DFT results

Q: What does rev-vdW-DF2 give for TaW3SSe7 (P3m1) (-1.5% uniaxial strain along [11-20], other dimensions held)?
A: The computed band gap is 0.00 eV.

Q: What does PBE0 give for MgZn2Hg2Te5 (Cm)?
A: The computed smallest direct gap is 1.879 eV.

Task: estimate the PET-OMat-S (machine-learned potential) result for CrB (Cmcm).
Answer: volume 8.3 Å³ per atom
Experimentally, CrB (Cmcm) has a volume of 8.55 Å³/atom (diffraction).

Task: estimate the MACE-MPA-0 (machine-learned potential) result for CLaSi<sub>2</sub>V<sub>2</sub> (P4/mmm).
Answer: lowest optical phonon at the zone centre (negative if imaginary) 110.7 cm⁻¹

Task: estimate the r²SCAN result for LiLa2NbO6 (R3) (remark: doubtful).
Answer: volume 12.6 Å³ per atom

Task: estimate the HSE result for Al<sub>3</sub>B<sub>2</sub>In<sub>2</sub>P<sub>7</sub> (R3m).
Answer: computed smallest direct gap 0.931 eV

Task: estimate the PBEsol+DMFT result for Fe4AlSi3 (P4/mmm) (-1.6% biaxial strain in the (100) plane).
Answer: largest lasting moment of a d shell in the paramagnet 0.093 μB, largest instantaneous moment of a d shell 1.540 μB and mass enhancement of the quasiparticles 1.253

Task: estimate the rev-vdW-DF2 result for C<sub>6</sub>Ge<sub>2</sub>Pb<sub>3</sub>Si<sub>5</sub> (P3m1).
Answer: volume 16.1 Å³ per atom